Computed values

Crystal  Symmetry  measured  Method  Remark  Formation energy [eV per atom]
LiCoO2  #194  LiCoO2 (R-3m): formation enthalpy = -679.6 kJ/mol, or -1.761 eV/atom (powder, 300 K)  mBEEF  -  -1.8
Zr2PtCo3Si4  #115  -  SCAN  doubtful: it includes the strain energy of another functional's geometry  -0.9
chalcopyrite AgTlTe2  -  AgTlTe2 (I-4m2): formation enthalpy = -71.51 kJ/mol, or -0.1853 eV/atom (298 K, EMF)  AM05  doubtful: it includes the strain energy of another functional's geometry  0.0
In2SnGeGa2S6  #38  -  rMS-RPBEl  doubtful: it includes the strain energy of another functional's geometry  -0.2
LaFeCo  Imma  -  PBEsol  doubtful: it relaxed to a cell whose proportions differ from the given one's by over 8%  0.0
TaVSn2Se8  #2  -  rVV10  -  -0.5
SnPtS3Te  #156  -  PET-OMAD-S (machine-learned potential)  doubtful: it includes the strain energy of another functional's geometry  -0.3
BaAu3Ge  I4mm  -  PET-MAD-S 1.6 (machine-learned potential)  -  -0.6
HfIrCuIn  #216  -  optPBE-vdW  -  -0.4
Na2TlNbO4  #121  -  SCAN  -  -2.1
ZrFeRhIn  #216  -  r²SCAN  -  -0.4
Au2Ag6Sb  Immm  -  PBEsol  -  0.0
Rb2ZrBr6  Fm-3m  -  r²SCAN  -  -2.0
PtNi3  #139  -  PET-OMat-S (machine-learned potential)  -  -0.1
CaAg2C2O6  P-3  -  SCAN  doubtful: it includes the strain energy of another functional's geometry  -1.6
TaCoGe  Pnma  -  PBE  -  -0.4
Pb8Te3SeH8  C2/m  -  PBEsol  -  0.1
WP2  #140  -  PBEsol  -  -0.2
Hf4NbWSe6Te6  #1  -  vdW-DF  doubtful: it includes the strain energy of another functional's geometry  -0.8
CaCdO2  #129  -  HSE06  doubtful: it includes the strain energy of another functional's geometry  -2.0
Bi3InS2Te4  #160  -  PBEsol+D3(BJ)  doubtful: it includes the strain energy of another functional's geometry  -0.3
Mg2BeCd3S6  #156  -  LDA  doubtful: it includes the strain energy of another functional's geometry  -1.0
ScMnGe  #62  -  HSE06  doubtful: it includes the strain energy of another functional's geometry  -0.5
TiVFeCo  #216  -  rVV10  doubtful: it includes the strain energy of another functional's geometry  -0.3
LiAgGa2Sn2Se8  #44  -  PET-OMAD-S (machine-learned potential)  -  -0.5
MoNb2Si3Ge3  #5  -  rev-vdW-DF2  doubtful: it includes the strain energy of another functional's geometry  -0.4
Ga2SSe2  #160  -  r²SCAN+rVV10  doubtful: it includes the strain energy of another functional's geometry  -0.6
Cr5Ga2C3  #166  -  MACE-MPA-0 (machine-learned potential)  -  -0.1
ReSn2S2Se4  #156  -  HSE06  doubtful: it includes the strain energy of another functional's geometry  0.0
FeAg7  #139  -  r²SCAN  doubtful: it includes the strain energy of another functional's geometry  0.2
Zr6CSn  #148  -  PBEsol  -  -0.4
Bi3Se3O2  I4/mmm  -  rev-vdW-DF2  -  -0.8